With PET-OMat-S (machine-learned potential), we obtain for CaOsCoC$_2$ (space group I$\bar{4}$m2) a lowest optical phonon frequency at Γ (imaginary shown as negative) of 87.21 cm⁻¹.
With GW (G₀W₀@r2SCAN), we obtain for Li$_3$NbO$_4$ (space group I4/mmm) a calculated E$_{gap}$ of 2.81 eV.
Calculations on Fe$_3$GaC$_2$ (space group P6$_3$/mmc) with HISS yield a near-Fermi-level density of states (DOS, window half-width ≈ 0.4 eV) of 0.248 states/eV per atom, a spin polarization near the Fermi level of 12.52 % and a largest local magnetic moment (spin contribution) of 2.487 μ_B.
Calculations on C$_{10}$H$_{10}$I$_4$N$_2$Pt (space group C2/m) with r2SCAN+D3(BJ) (remark: doubtful) yield a static k value of 7.0.
Calculations on Ag6Si2O7 (space group P2/c) (+3% uniaxial strain along [010], other dimensions held) with DFT (PBEsol) yield an absorption edge at α = 10 μm⁻¹ of 1.766 eV, a R at 589 nm of 21.70 %, an optical constant n at 589 nm of 2.588, a k (589 nm) of 0.590, an optical constant n at 193 nm of 1.873 and a k (193 nm) of 1.009.
Calculations on BaNi$_2$Si (space group P6$_3$/mmc) with DFT (PBEsol) yield a ΔE$_f$ of -0.46 eV per atom.
With DFT (r2SCAN), we obtain for BaIrPtO6 (space group P312) a largest local magnetic moment (spin contribution) of 1.364 μ_B.
With DFT (r2SCAN), we obtain for Ni$_3$Ag$_2$In (space group C2) an average volume per atom of 14.3 Å³/atom.
Calculations on VNbO$_4$ (space group P$\bar{4}$2$_1$m) with DFT (r2SCAN) yield an average volume per atom of 11.0 Å³/atom.
Calculations on CrGa$_2$Sb$_2$ (space group Ibam) with MGGAC yield a calculated E$_{gap}$ of 0.00 eV.
With r2SCAN+D3(BJ), we obtain for C$_{21}$H$_{12}$OSe$_2$ (space group P2/c) (remark: doubtful: the cells may differ in a second way, such as a distortion that only some of them made, so their differences needn't come from the stated change) an average volume per atom of 10.6 Å³/atom.
With SevenNet-0 (machine-learned potential), we obtain for Ca2LaRuO6 (space group C2/m) a bulk modulus K of 119 GPa.
With DFT (r2SCAN), we obtain for InGa$_4$N$_4$Sb (space group Cm) an average volume per atom of 14.8 Å³/atom.
Calculations on NaCl-type HgSe with HSE12s yield an average volume per atom of 23.5 Å³/atom. In experiments on HgSe (F-43m), the volume is 28.07 Å³/atom (diffraction).
Calculations on NbMo$_2$Se$_4$Te$_2$ (space group P$\bar{6}$m2) with r2SCAN+D3(BJ) yield a ΔE$_f$ of -0.61 eV per atom.
Calculations on BiSbSe$_3$ (space group C2/m) with SCAN (remark: doubtful: it includes the strain energy of another functional's geometry) yield a ΔE$_f$ of -0.23 eV per atom.
With MACE-MPA-0 (machine-learned potential), we obtain for Au3Mg (space group I4/mmm) (-1% uniaxial strain along [001]) a strain energy E$_s$ of 0.299 meV atom⁻¹ and a tension-positive uniaxial stress of -0.519 GPa.
Calculations on CuAl$_2$PSe$_2$ (space group I$\bar{4}$m2) with hybrid DFT (HSE06) yield a ΔE$_f$ of -0.78 eV per atom.
With HSE06+D3, we obtain for C$_4$H$_{12}$Si (space group Pnma) (pressure: 4 GPa) an a of 11.93 angstrom, a lattice constant b of 7.201 angstrom, a length of lattice vector c of 5.756 angstrom, a calculated density of 1.185 g/cm^3, an average nearest-neighbor distance of 1.132 angstrom and a shortest bond length from C to its first coordination sphere of 1.085 angstrom. Experimentally, C4H12Si (Pnma) has a = 13.131, b = 8.198, c = 6.329 Å (single crystal, 100 K, single-crystal X-ray diffraction, on the paper's own axes).
With HSEsol, we obtain for GdLi$_2$Au$_3$ (space group P4/mmm) a calculated E$_{gap}$ of 0.00 eV.
With DFT (LDA), we obtain for Ta3W2Mo (space group Cmmm) (remark: doubtful: it includes the strain energy of another functional's geometry) a ΔE$_f$ of -0.12 eV per atom.
With DFT (r2SCAN), we obtain for VFeGaC (space group P$\bar{3}$m1) a near-Fermi-level density of states (DOS, window half-width ≈ 0.2 eV) of 0.588 states/eV per atom, a spin polarization near the Fermi level of -24.97 %, a G$_{VRH}$ of 101.7 GPa, a Young's modulus (Voigt–Reuss–Hill average) of 258.6 GPa, an elastic stiffness c11 of 318.2 GPa and an elastic stiffness c12 of 101.1 GPa.
With DFT (PBEsol), we obtain for MgLa2CoO6 (space group R-3) (-0.8% uniaxial strain along [0001]) an average volume per atom of 11.2 Å³/atom.
Calculations on BaMn$_2$O$_8$ (space group P$\bar{3}$m1) with r2SCAN+D3(BJ) (remark: doubtful) yield a harmonic mean of the directional hole effective masses of 3.069 m0.
With BLYP, we obtain for CsInBiH (space group P3m1) a lowest optical phonon frequency at Γ (imaginary shown as negative) of 40.75 cm⁻¹.
With DFT (r2SCAN), we obtain for Ba$_3$Au$_2$Zn$_2$P$_4$ (space group P$\bar{3}$m1) (pressure: 8 GPa) an average volume per atom of 22.0 Å³/atom.
Calculations on Ca$_2$NiO$_3$Br (space group P4/nmm) with r2SCAN+D3(BJ) yield a magnetic moment of 0.14 μ_B/atom.
With r2SCAN+rVV10, we obtain for Co4V2Si3Ge (space group Amm2) a calculated E$_{gap}$ of 0.00 eV.
With hybrid DFT (HSE06), we obtain for La$_4$GeAsTe$_2$ (space group P2/m) a calculated E$_{gap}$ of 0.00 eV.
With SevenNet-l3i5 (machine-learned potential), we obtain for Zr$_3$TiAs$_4$ (space group P3m1) a bulk modulus K of 113 GPa.
With hybrid DFT (HSE06), we obtain for Sc$_6$SnGeS$_4$ (space group C2/m) (remark: doubtful: it includes the strain energy of another functional's geometry) a ΔE$_f$ of -1.58 eV per atom.
Calculations on NbRh$_2$Fe (space group P4/mmm) with DFT (r2SCAN) yield a magnetic moment of 0.85 μ_B/atom.